DFT results

| Crystal | Symmetry | System | Theory | Remark | Result | experiment |
|---|---|---|---|---|---|---|
| rhombohedral lithium tantalum oxide LiTaO3 | R3c | at 12 GPa | PBE0@PBE | - | theoretical electronic band gap 6.66 eV | LiTaO3 (R3c) at ambient pressure: band gap = 4.7 eV |
| tungsten sulfide WS2 | - | isolated sheet | GFN1-xTB (tight binding) | - | electronic density of states near the Fermi level (within about 0.2 eV) 0.290 states/eV per atom | - |
| tetragonal copper aluminum gallium sulfide Cu2AlGaS4 | I-4 | -3% biaxial strain in the (001) plane, other dimensions held | PBE0 | - | theoretical electronic band gap 3.43 eV | - |
| cubic perovskite RuSrO3 | - | - | GGA-PBE | - | stiffness matrix element C44 67.52 GPa; νH 0.285; polycrystalline longitudinal elastic wave velocity vl 6.580 km/s; transverse wave speed cT in a polycrystalline solid 3.608 km/s; Debye temperature from elastic wave velocities 516.7 K | RuSrO3 (Pnma): Poisson's ratio = 0.343 (polycrystal, 97% dense, ultrasonic pulse-echo), longitudinal speed of sound = 6.31 km/s (at 97% of the theoretical density, at room temperature, by ultrasonic pulse-echo, on a sintered polycrystal), transverse speed of sound = 3.083 km/s (polycrystal, 295 K, experimental column of Table IV), Debye temperature = 448 K (polycrystal, from elastic constants, speeds of sound) |
| tetragonal YBiO2Te | I4mm | - | HSE | - | theoretical electronic band gap 1.65 eV | - |
| trigonal AlGa2P2As | P3m1 | - | GFN1-xTB (tight binding) | - | volume per atom 22.5 Å^3/atom | - |
| LaAu | Cmcm | +0.5% biaxial strain in the (001) plane | PET-OMat-S (machine-learned potential) | - | lowest zone-centre optic mode frequency (negative when imaginary) 56.50 1/cm | - |
| cubic intermetallic MnCo3 | Pm-3m | - | PET-OMat-S (machine-learned potential) | - | volume per atom 10.3 Å^3/atom | - |
| trigonal Sn2GeTe3 | P-3m1 | +2% biaxial strain in the (0001) plane, other dimensions held | MS2 | - | total energy per atom referenced to zero strain 6.584 meV atom⁻¹; mean in-plane stress (negative in compression) 1.771 GPa | - |
| monoclinic tungsten hafnium silicide W4Hf3Si5 | Cm | -1.5% biaxial strain in the (001) plane | GGA-PBE | - | lattice parameter a 10.48 angstrom; cell length b 4.374 angstrom; c 8.635 angstrom; ρ_calc 11.85 g/cm³; average nearest-neighbor distance 2.534 angstrom; distance from hafnium to the closest atom in its first coordination shell 2.682 angstrom | - |
| tetragonal Bi2OTe2 | P4/nmm | - | GW (G₀W₀@PBE) | - | theoretical minimum vertical band gap 1.135 eV | - |
| rhombohedral bismuth aluminum iron oxide Bi2AlFeO6 | R3 | on the lattice of Bi2RuFeO6 | GGA-PBE | - | average nearest-neighbor distance 2.011 angstrom; average distance from the Al site to its 6 nearest neighbors 1.983 angstrom | - |
| cubic zinc cobalt germanide ZnCo2Ge | Fm-3m | - | SevenNet-0 (machine-learned potential) | - | volume per atom 11.9 Å^3/atom | - |
| orthorhombic intermetallic AgCu2Sn | Amm2 | +0.75% biaxial strain in the (100) plane | PW91 | - | electronic density of states near the Fermi level (within about 0.2 eV) 0.257 states/eV per atom | - |
| trigonal GaInNSb | P3m1 | - | GGA-PBEsol | doubtful | average Fermi velocity 4.414 10⁵ m/s | - |
| tetragonal InTlSSe | P4/mmm | +3.6% biaxial strain in the (100) plane | PW91 | - | volume per atom 27.1 Å^3/atom | - |
| tetragonal barium tin titanium oxide Ba2SnTiO6 | P4/mmm | - | PBEsol0 | - | theoretical minimum vertical band gap 4.220 eV | - |
| orthorhombic titanium tungsten oxide TiWO5 | Amm2 | - | GGA-PBE | - | volume per atom 13.3 Å^3/atom | - |
| trigonal silver copper antimonide AgCu2Sb | P3m1 | - | GGA-PBEsol | - | electronic density of states near the Fermi level (within about 0.4 eV) 0.374 states/eV per atom | - |
| orthorhombic titanium iridium silicide TiIrSi | Pnma | +3.6% uniaxial strain along [010] | GGA-PBEsol | - | electronic density of states near the Fermi level (within about 0.4 eV) 0.658 states/eV per atom; total energy per atom referenced to zero strain 13.21 meV atom⁻¹; σ (uniaxial, tension positive) 8.397 GPa | - |
| CaHg2ZrS4 | Pc | - | GGA-PBEsol | - | average distance from the Hg site to its 5 nearest neighbors 2.826 angstrom | - |
| WSe2 | - | sheet | PBE0@PBE | - | theoretical minimum vertical band gap 2.675 eV | - |
| monoclinic rubidium palladium platinum carbide Rb4PdPtC4 | C2/m | - | GGA-PBE | doubtful | hole effective mass (harmonic mean over directions) 0.523 m_0 | - |
| cubic intermetallic TaWCo4 | F-43m | no spin | GGA-PBE | - | volume per atom 12.4 Å^3/atom | - |